Formula  Symmetry  System  Method  Volume [Å³ per atom]  observed
cubic TiSiO$_{4}$  F-43m, no. 216  (001)-plane biaxial strain: -1.5%  LDA+U  20.4  -
monoclinic ScAlO$_{3}$  C2/m, no. 12  [010] axis strained uniaxially by -3%  PBE  10.5  unstrained ScAlO3 (Pnma): volume 9.30 Å³/atom (293 K, diffraction)
8H-ZnS  P63mc  -0.5% biaxial strain in the (10-10) plane  PBEsol  19.1  unstrained ZnS (8-layer polytype, P63mc): volume 19.71 Å³/atom (diffraction)
monoclinic Be$_{5}$CdO$_{6}$  Cm, no. 8  -  MACE-MPA-0 (machine-learned potential)  8.9  -
monoclinic Ga$_{3}$AlN$_{4}$  Cm, no. 8  -  GFN1-xTB (tight binding)  12.8  -
wurtzite BN  -  -  RPBE  6.0  BN (F-43m): volume 5.91 Å³/atom (diffraction)
TiWRh2  P4/mmm  -0.8% biaxial strain in the (001) plane  PBEsol  14.3  -
tetragonal HfAg  P4/nmm, no. 129  -  PBEsol  18.8  -
orthorhombic SnO$_{2}$  Imma, no. 74  -  PBEsol  21.7  SnO2 (P42/mnm): volume 11.91 Å³/atom (diffraction)
wurtzite ZnTe  -  (0001)-plane biaxial strain: +0.5%  Stillinger-Weber (force field)  28.5  unstrained ZnTe (P63mc): volume 27.59 Å³/atom (diffraction)
monoclinic Ru$_{3}$RhCo$_{2}$Al$_{6}$  Cm, no. 8  -  TPSS  12.7  -
CdMnS2  C2/m  -  PBE  19.2  -